Simulation summary

crystal	space group	case	theory	remark	result	measured
Ru2AgCu3	Amm2	-	PET-OMat-S (machine-learned potential)	-	formation energy per atom 0.44 eV atom⁻¹	-
BaNi₂As₂	I4/mmm	same cell size and shape as BaRu₂As₂	PBEsol	-	calculated energy band gap 0.00 eV	unstrained BaNi2As2 (I4/mmm): band gap = 0 eV (metallic, no gap)
SrTiV2O8	P-3m1	-	HSE06	-	calculated direct band gap 3.834 eV	-
SrGa4O7	C2/c	-	HSE06	-	calculated direct band gap 4.385 eV	-
Sr₂CrNbO₆	C2/m	-	PBEsol	not the ground state; doubtful	directionally averaged hole effective mass (harmonic mean) 2.740 mₑ	-
Li₂Sr₂PAs	P6̄m2	-	HSE06	-	mean atomic volume 22.9 Å3/atom	-
BaSrPdAg	Amm2	-	HSE06	-	B_0 28 GPa	-
Ti₄Ru₃Al	P4/mmm	-	PET-OMAD-S (machine-learned potential)	-	B_0 172 GPa	-
HfV₂Ga₄	I4/mmm	-	PBEsol	-	formation energy per atom -0.41 eV atom⁻¹	-
TaPt₂Al	P4/mmm	-	LDA	-	density of states within about 0.2 eV of the Fermi energy 0.646 states/eV per atom; mean Fermi speed 4.561 10⁵ m/s	-
In2BiSbS6	Pmn21	+1.5% biaxial strain in the (100) plane, other dimensions held	HSE06	-	average nearest-neighbor distance 2.548 Å; shortest bond length from S to its first coordination sphere 2.451 Å; longest S bond length in the first coordination shell 3.183 Å	-
LiMoOsAl	F-43m	-2.4% biaxial strain in the (001) plane	PBEsol	without LO-TO splitting	highest-frequency Γ mode without LO–TO splitting 489 1/cm	-
Ga₃AlP₂As₂	Pmm2	pressurized to 1.5 GPa	AM05	-	calculated energy band gap 1.17 eV	-
In₄AlP₄Bi	Imm2	-	optB86b-vdW	-	density of states within about 0.2 eV of the Fermi energy 0.069 states/eV per atom	-
YAgSe₂	P3̄m1	-	LDA	-	directionally averaged hole effective mass (harmonic mean) 0.262 mₑ	-
Al₄Te₄BrClI₂	P1	-	r2SCAN+D3(BJ)-ATM	-	calculated direct band gap 2.388 eV	-
SiGe	P6̄m2	pressurized to 3 GPa	GFN1-xTB (tight binding)	-	mean atomic volume 22.4 Å3/atom	-
Na₄HgSb₂	R3̄m	-	PBEsol	without LO-TO splitting	highest-frequency Γ mode without LO–TO splitting 189 1/cm	-
LaPt2AgSi2	P-3m1	-	HSE06	doubtful: it includes the strain energy of another functional's geometry	formation energy per atom -0.85 eV atom⁻¹	-
ScTi2Al4	I4/mmm	-	PET-OMAD-S (machine-learned potential)	-	mean atomic volume 17.1 Å3/atom	-
Pb₅SeTe₄	R3̄m	-	PBEsol	doubtful	m_e* 0.12 mₑ	-
CuSnAs₂	I4̄2d	-	rVV10	-	density of states within about 0.4 eV of the Fermi energy 0.455 states/eV per atom	-
InGa₅ScSb₇	R3m	-	r2SCAN	-	m_e* 0.05 mₑ	-
CuZn₂GaTe₄	I4̄2m	+1.6% biaxial strain parallel to (100), zero out-of-plane strain	HSE06	-	calculated direct band gap 1.530 eV; strain energy per atom 4.829 meV per atom; mean in-plane stress (negative in compression) 1.637 GPa	-